When HfSnO4 [Cmmm] (-1% uniaxial strain along [001]) is calculated with DFT-PBE, the longest distance from Hf to its first shell of neighbours is 2.105 Å and the mean transverse strain is 0.328 %.

We ran DFT (r2SCAN) on TaVO5 [P2/m] (at 2.5 GPa) and found that its volume is 12 Å³/atom. In the lab, TaVO5 (Pnma) at ambient pressure shows a volume of 16.19 Å³/atom (diffraction).

When ordered Ge0.5Si0.5O2 [P21/c] (+1.5% uniaxial strain along [001]) is calculated with DFT-PBEsol, the mean electron effective mass is 0.35 m_e.

We ran DFT-PBEsol on Li2SnPbI6 [P4/mmm] and found that its volume is 47 Å³/atom.

When Fe3CoB4 [Pm] (-3.6% uniaxial strain along [010]) is calculated with SevenNet-l3i5 (machine-learned potential), the energy relative to the unstrained cell is 5.790 meV/atom and the uniaxial stress, positive in tension is -6.291 GPa.

When Cd2ZnSTe2 [P3m1] is calculated with DFT-PBE, the formation energy is -0.4 eV/atom.

We ran DFT-PBE on Nb3Co2Ga [Fd-3m] and found that its largest spin moment on one atom is 0.000 μB.

When ordered Hf0.5Zr0.5N [P4/mmm] (-1% uniaxial strain along [100]) is calculated with DFT (r2SCAN), the lattice constant c is 4.557 Å, the density is 10.54 g/cm³, the mean distance to the nearest neighbour is 2.268 Å, the shortest distance from Hf to its first shell of neighbours is 2.268 Å, the longest distance from Hf to its first shell of neighbours is 2.279 Å and the mean transverse strain is 0.285 %.

We ran PBE+D3(BJ) on antifluorite sodium telluride (+0.8% uniaxial strain along [111]) and found that its volume is 31 Å³/atom. As measured, unstrained Na2Te (Fm-3m) has a volume of 32.42 Å³/atom (diffraction).

We ran SevenNet-0 (machine-learned potential) on Li4HgGeO4 [C2/m] and found that its volume is 11 Å³/atom.

We ran PET-OMat-S (machine-learned potential) on Ta2V3Mo3 [Pmm2] and found that its volume is 16 Å³/atom.

We ran PBE+U on double perovskite Lu2CoMnO6 and found that its volume is 11 Å³/atom.